We ran r2SCAN on AgCO3 in R-3c (+1% biaxial strain in the (0001) plane) and found that its lattice constant a is 5.013 Å, its lattice constant c is 15.78 Å, its density is 4.871 g/cm³, its mean distance to the nearest neighbour is 1.491 Å, its shortest distance from Ag to its first shell of neighbours is 2.304 Å and its longest distance from Ag to its first shell of neighbours is 2.304 Å.
When ZnInGaSnN4 in Pm is calculated with r2SCAN, the lattice constant a is 4.736 Å, the lattice constant b is 3.371 Å, the lattice constant c is 6.779 Å, the density is 6.516 g/cm³ and the mean distance to the nearest neighbour is 2.003 Å.
When Al5As3Se3 in Pmm2, No. 25 (under 2 GPa pressure) is calculated with HSE06, the lattice constant a is 3.906 Å, the lattice constant b is 11.70 Å, the lattice constant c is 5.588 Å, the density is 3.879 g/cm³, the mean distance to the nearest neighbour is 2.383 Å and the shortest distance from As to its first shell of neighbours is 2.419 Å.
We ran r2SCAN+D3(BJ) on C2N2O6S2 in C2/c (at 4.5 GPa) and found that its lattice constant a is 6.390 Å, its lattice constant b is 7.407 Å, its lattice constant c is 11.02 Å, its density is 2.711 g/cm³, its mean distance to the nearest neighbour is 1.348 Å and its shortest distance from C to its first shell of neighbours is 1.277 Å.
We ran r2SCAN on Ga5AlAs4Sb2 in P3m1, No. 156 ((0001) in-plane biaxial strain of -2.4%) and found that its lattice constant a is 4.009 Å, its lattice constant c is 20.54 Å, its density is 5.338 g/cm³, its mean distance to the nearest neighbour is 2.468 Å, its shortest distance from Al to its first shell of neighbours is 2.451 Å and its longest distance from Al to its first shell of neighbours is 2.667 Å.
We ran r2SCAN on tetragonal MoO2 ((110) in-plane biaxial strain of +1.5%) and found that its lattice constant a is 4.653 Å, its lattice constant c is 3.236 Å, its density is 6.066 g/cm³, its mean distance to the nearest neighbour is 2.011 Å, its shortest distance from Mo to its first shell of neighbours is 1.990 Å and its longest distance from Mo to its first shell of neighbours is 2.072 Å. When unstrained MoO2 (P42/mnm) is measured, a = 4.847, c = 2.814 Å (diffraction). When unstrained MoO2 (monoclinic (distorted rutile), P21/c) is measured, the density is 6.5 g/cm³.
When PtZr3Se6Te2 in P3m1 (at 4.5 GPa) is calculated with r2SCAN+rVV10, the lattice constant a is 3.761 Å, the lattice constant c is 22.94 Å, the density is 7.077 g/cm³, the mean distance to the nearest neighbour is 2.657 Å and the mean distance from the Pt site to its 6 nearest neighbours is 2.570 Å.
We ran PBEsol on La4Rh2Cu3Au in Cm, No. 8 ((001) in-plane biaxial strain of +1%) and found that its lattice constant a is 10.33 Å, its lattice constant b is 4.057 Å, its lattice constant c is 11.19 Å, its density is 8.692 g/cm³, its mean distance to the nearest neighbour is 2.705 Å and its shortest distance from La to its first shell of neighbours is 2.832 Å.
When Li4Ba2SrCaP4 in C2/m, No. 12 (uniaxial [100] strain of -0.75%) is calculated with HSE06, the lattice constant a is 17.81 Å, the lattice constant b is 4.422 Å, the lattice constant c is 7.653 Å, the density is 3.372 g/cm³, the mean distance to the nearest neighbour is 2.751 Å and the shortest distance from Li to its first shell of neighbours is 2.510 Å.
When TaNbV2O6 in R3, No. 146 (non-spin-polarized) is calculated with r2SCAN, the lattice constant a is 4.969 Å, the lattice constant c is 14.86 Å, the density is 7.395 g/cm³ and the mean distance to the nearest neighbour is 2.017 Å.
We ran r2SCAN on MnPtNi4 in Cmmm, No. 65 and found that its lattice constant a is 3.638 Å, its lattice constant b is 10.75 Å, its lattice constant c is 3.653 Å, its density is 11.27 g/cm³ and its mean distance to the nearest neighbour is 2.491 Å.
We ran r2SCAN on HfZrPt2AlBi in I-4, No. 82 (uniaxial [001] strain of -1%) and found that its lattice constant a is 6.367 Å, its lattice constant c is 12.54 Å, its density is 11.71 g/cm³, its mean distance to the nearest neighbour is 2.667 Å, its shortest distance from Bi to its first shell of neighbours is 2.812 Å and its longest distance from Bi to its first shell of neighbours is 3.194 Å.